{"formula": "FrKMnF₅", "sg": "Pmmm", "case": "+1.8% shear strain between [001] and [100]", "xc": "HSE", "magnetization M [μB/atom]": 0.0}
{"formula": "PuBr3", "case": "sheet", "xc": "LDA+U+SOC", "largest local magnetic moment (spin contribution) [μ_B]": 4.716, "highest atom-resolved orbital moment m_L in absolute value [μ_B]": 1.725}
{"formula": "V₃Cr₂", "sg": "R3̄m", "case": "on the lattice of V3Mo2", "xc": "r²SCAN", "DOS within ~0.2 eV of E_F [states/eV per atom]": 1.139}
{"formula": "C22H12N2O2S", "sg": "P-1", "xc": "DFT-LDA", "remark": "doubtful", "directionally averaged hole effective mass (harmonic mean) [mₑ]": 5.871}
{"formula": "NbCoCu₄", "sg": "F4̄3m", "case": "+3% biaxial strain in the (001) plane, other dimensions held", "xc": "r²SCAN+rVV10", "ΔE vs. the undeformed cell [meV/atom]": 28.93, "average in-plane stress (tensile positive) [GPa]": 11.78}
{"formula": "MoMn₃Te₄", "sg": "P4̄3m", "xc": "MACE-MPA-0 (machine-learned potential)", "mean atomic volume [A^3/atom]": 28}
{"formula": "Au₈In₂SnPbSb₄", "sg": "Cmmm", "xc": "r²SCAN", "formation enthalpy [eV per atom]": -0.1}
{"formula": "BaNbS₃", "sg": "Pm3̄m", "case": "+1.5% biaxial strain in the (001) plane", "xc": "GGA-PBEsol", "DOS within ~0.2 eV of E_F [states/eV per atom]": 0.287, "ΔE vs. the undeformed cell [meV/atom]": 5.297, "average in-plane stress (tensile positive) [GPa]": 2.597}
{"formula": "LaYO₃", "sg": "P6̄m2", "case": "-1.6% biaxial strain in the (0001) plane", "xc": "HSE", "lattice constant a [angstrom]": 6.038, "lattice constant c [angstrom]": 3.151, "ρ_calc [g/cm³]": 4.603, "average nearest-neighbour interatomic distance [angstrom]": 2.316, "min. Y–1NN distance [angstrom]": 2.293, "maximum distance from Y to its first-shell neighbors [angstrom]": 2.293}
{"formula": "AgAlS₂", "sg": "Ama2", "measured": "AgAlS2 (P3m1): volume = 18.14 Å³/atom (diffraction)", "xc": "GGA-PBEsol", "mean atomic volume [A^3/atom]": 21}
{"formula": "CF₅NS₂", "sg": "P1̄", "xc": "rev-vdW-DF2", "electron effective mass [mₑ]": 2.79}
{"formula": "CuGaSiSe4", "sg": "Ama2", "measured": "CuGaSiSe4 (tetragonal): density = 4.71 g/cm³ (calculated from X-ray cell)", "xc": "r²SCAN", "ρ_calc [g/cm³]": 4.843, "average nearest-neighbour interatomic distance [angstrom]": 2.313, "lattice constant a [angstrom]": 7.998, "lattice parameter b [angstrom]": 7.987, "lattice constant c [angstrom]": 10.25}
{"formula": "Ba2Ag2O2Se", "sg": "Immm", "xc": "r²SCAN+D3(BJ)", "computed lowest direct bandgap [eV]": 0.527}
{"formula": "Sr₂MgSe₃", "sg": "P3̄m1", "xc": "PET-OMAD-S (machine-learned potential)", "bulk elastic modulus [GPa]": 49}
{"formula": "Cd₃NbAu₄", "sg": "P4/mmm", "xc": "DFT-LDA", "DOS within ~0.2 eV of E_F [states/eV per atom]": 0.421}
{"formula": "FePt₂Pd", "sg": "Pmmm", "xc": "r²SCAN", "formation enthalpy [eV per atom]": -0.2}
{"formula": "Ni₂SSe", "sg": "P4̄m2", "case": "on the lattice of Pt2SSe", "xc": "GGA-PBEsol", "remark": "doubtful", "magnetization M [μB/atom]": 0.0}
{"formula": "Hf₅Cd₄Al", "sg": "P4/mmm", "case": "+1.5% biaxial strain in the (001) plane", "xc": "HSE", "mean atomic volume [A^3/atom]": 21}
{"formula": "BaMnO₃", "sg": "P3̄m1", "xc": "r²SCAN", "remark": "not the ground state", "formation enthalpy [eV per atom]": -2.6}
{"formula": "Ba2CoOsO6", "sg": "I4/mmm", "xc": "GGA-PBEsol", "remark": "not the ground state", "magnetization M [μB/atom]": 0.4}
{"formula": "Mg2ZnAs2", "sg": "Ibam", "xc": "HSE12s", "computed lowest direct bandgap [eV]": 0.315}
{"formula": "ZnO", "sg": "R3m", "case": "-2% biaxial strain in the (10-10) plane", "measured": "unstrained ZnO (P63mc): volume = 11.90 Å³/atom (293 K, diffraction)", "xc": "r²SCAN", "mean atomic volume [A^3/atom]": 12}
{"formula": "NiCo5Ge3", "sg": "P63/mcm", "xc": "LDA (VWN)", "DOS within ~0.4 eV of E_F [states/eV per atom]": 1.078}
{"formula": "Al₇PAs₂Sb₄", "sg": "R3m", "case": "on the lattice of Ga7PAs2Sb4", "xc": "GW (G0W0@r²SCAN)", "computed lowest direct bandgap [eV]": 1.380}